Simulation summary

When orthorhombic CsSrBr₃ (Cmcm) is calculated with r2SCAN, the r2SCAN-calculated ε_inf is 2.85. In the lab, Mn3GaN (Pm-3m) shows a volume of 11.85 Å³/atom (diffraction). We ran PBE on rhombohedral Mn₃GaN (R3̄m) and found that its mean atomic volume is 11.0 Å³ per atom. We ran RPBE against the same structure on orthorhombic B₂O₃ (Fdd2) (compare: structure) and found that its RPBE energy relative to the lower-energy structure reported for its trial is -18 meV atom⁻¹. When rhombohedral GaAlO₃ (R3̄) is calculated with PBE, the ρ is 5.11 g/cm3, the energy relative to competing phases is 20 meV atom⁻¹ and the cohesive energy per atom is 5.47 eV atom⁻¹. When tetragonal Mn₂PtSn (I4̄m2) is calculated with r2SCAN, the E_f is -0.35 eV atom⁻¹. As measured, Na2Mg(CO3)2 (R-3) has a volume of 10.52 Å³/atom (diffraction). When Na2Mg(CO3)2 (R-3) is calculated with PBE, the mean atomic volume is 10.9 Å³ per atom. When CeRh2Si (Cmcm) is calculated with r2SCAN, the ρ is 8.51 g/cm3, the energy relative to competing phases is -28 meV atom⁻¹, the cohesive energy per atom is 5.94 eV atom⁻¹ and the density of states at the Fermi energy is 0.99 per eV per atom. When AgMnF4 (P21/c) is calculated with PBE, the mean atomic volume is 14.7 Å³ per atom. We ran mBJ on half-Heusler LiMgBi (F4̄3m) and found that its calculated difference between the lowest direct gap and the fundamental band gap in mBJ is 0.00 eV. When trigonal CdZnNCl (P3m1) is calculated with r2SCAN, the mean atomic volume is 19.9 Å³ per atom. We ran r2SCAN+U on tetragonal Ni₃O₄ (I4/mmm) and found that its E_f is -0.88 eV atom⁻¹. We ran r2SCAN+U on triclinic FeMoO₅ (P1̄) and found that its ρ is 4.13 g/cm3 and its energy relative to competing phases is 172 meV atom⁻¹. We ran r2SCAN on tetragonal MgV₂H₆ (I4/mmm) and found that its net magnetization is 0.00 μB per atom. When triclinic Na₆Si₂O₆(O₂) (P1) (compare: mixture) is calculated with PBEsol against the same mixture, the PBEsol decomposition energy ΔE_decomp (compound minus competing-phase mixture) is 68 meV atom⁻¹. When monoclinic K₄CrAgAs₃ (P2₁/m) is calculated with r2SCAN, the mean atomic volume is 31.0 Å³ per atom. When rhombohedral KGdPt₃Sn (R3m) is calculated with r2SCAN, the calculated E_gap is 0.00 eV. When monoclinic Nb₃TeSe₂Cl₃ (Cm) is calculated with r2SCAN+rVV10, the ρ is 5.60 g/cm3, the energy relative to competing phases is 34 meV atom⁻¹ and the cohesive energy per atom is 4.77 eV atom⁻¹. When V2Re3Ru2Al3 (P4mm) (no spin) is calculated with r2SCAN, the rigidity modulus is 137 GPa and the Young's modulus E is 347 GPa. When GeSe (Pnma) is measured, the cohesive energy is 642 kJ/mol (heats of formation). When GeSe (orthorhombic, Pnma) is measured, the density is 5.6 g/cm³ (298 K). When rock-salt GeSe (Fm3̄m) is calculated with r2SCAN, the ρ is 5.67 g/cm3, the energy relative to competing phases is 100 meV atom⁻¹ and the cohesive energy per atom is 3.34 eV atom⁻¹. We ran r2SCAN on trigonal LiSrScF₆ (P321) and found that its calculated minimum direct energy gap is 7.70 eV. Experiment gives AuPb2 (I4/mcm) a formation enthalpy of -1.5 kcal/mol, or -0.0217 eV/atom (298 K). We ran r2SCAN on anyuiite (AuPb₂) and found that its E_f is -0.08 eV atom⁻¹. When monoclinic BaSe₂ (C2/c) is calculated with diffusion Monte Carlo on cohesion (with LDA's fixed nodes), the DMC cohesive energy is 4.01 eV atom⁻¹. When hexagonal Re₂B (P6₃/mmc) is calculated with r2SCAN, the mean atomic volume is 12.0 Å³ per atom. We ran r2SCAN on AlSbO4 (Cmmm) and found that its net magnetization is 0.00 μB per atom. When monoclinic VO(AsO₄) (Cc) (element: Mg) is calculated with r2SCAN+U, the calculated Eg after Mg filling is 1.31 eV. When CsF (Fm-3m) is measured, the density is 4.64 g/cm³ (single crystal) and the cohesive energy is 3.56 eV per atom. When CsCl-type CsF (Pm3̄m) is calculated with PBE, the ρ is 4.97 g/cm3, the energy relative to competing phases is 109 meV atom⁻¹ and the cohesive energy per atom is 3.46 eV atom⁻¹. We ran PBE on orthorhombic GaSCl (Pmn2₁) and found that its ρ is 2.70 g/cm3, its energy relative to competing phases is -31 meV atom⁻¹ and its cohesive energy per atom is 3.29 eV atom⁻¹. We ran r2SCAN on TaCr2 (P63/mmc) and found that its calculated E_gap is 0.00 eV. When Th3P4-type Th₃Sb₄ is calculated with r2SCAN+rVV10, the E_f is -1.11 eV atom⁻¹. When ZrICl2 (Amm2) is calculated with r2SCAN+rVV10, the net magnetization is 0.00 μB per atom. When cubic Na₂LiGa (Fm3̄m) is calculated with r2SCAN, the ρ is 2.11 g/cm3, the energy relative to competing phases is 220 meV atom⁻¹, the cohesive energy per atom is 1.61 eV atom⁻¹ and the density of states at the Fermi energy is 0.52 per eV per atom. When monoclinic Cs₃NiGeO₅ (C2/m) is calculated with a learned potential, on a structure that the potential relaxed and DFT didn't, the MLIP-relaxed volume (no DFT relaxation) is 22.36 Å³ per atom, the E_f (MLIP energy and geometry, not DFT-relaxed) is -1.704 eV atom⁻¹ and the machine-learned force field energy above the hull of competing phases (MLFF-optimised geometry, not optimised by DFT) is 38 meV atom⁻¹.